First-principles data

MgRuSn4 (space group I4/mcm); r2SCAN meta-GGA; volume: 21.6 Å³ per atom; vs experiment: volume = 21.21 Å³/atom (diffraction)
Sn2InKS6 (space group Cm); DD-r2SCANH with spin-orbit coupling; calculated band gap: 3.25 eV; vs experiment: Sn2InKS6 (trigonal, R-3m): band gap = 2.17 eV
SnKSb (space group P63mc); rev-vdW-DF2; net spin moment: 0.00 Bohr magnetons per atom
YFe2AsF4 (space group C2/m), element: Fe; PBEsol+U+V; average linear-response Hubbard U: 6.36 eV; metal–ligand Hubbard ⟨V⟩ (LR): 0.66 eV; fraction of d character at the top of the valence band in PBEsol+U+V: 42 %
FeCuCl4 (space group P-42c); r2SCAN+rVV10; calculated min. direct gap: 0.93 eV
Pt2EuCe (space group Fm-3m); GGA-PBE; formation energy per atom: -0.95 eV/atom
KMnO2 (space group Pmn21); r2SCAN+rVV10; crystallographic density Dx: 4.00 g/cm³; cohesive energy Ec: 4.55 eV/atom
Ir3ScNp2 (space group P63/mmc); r2SCAN meta-GGA; volume: 19.1 Å³ per atom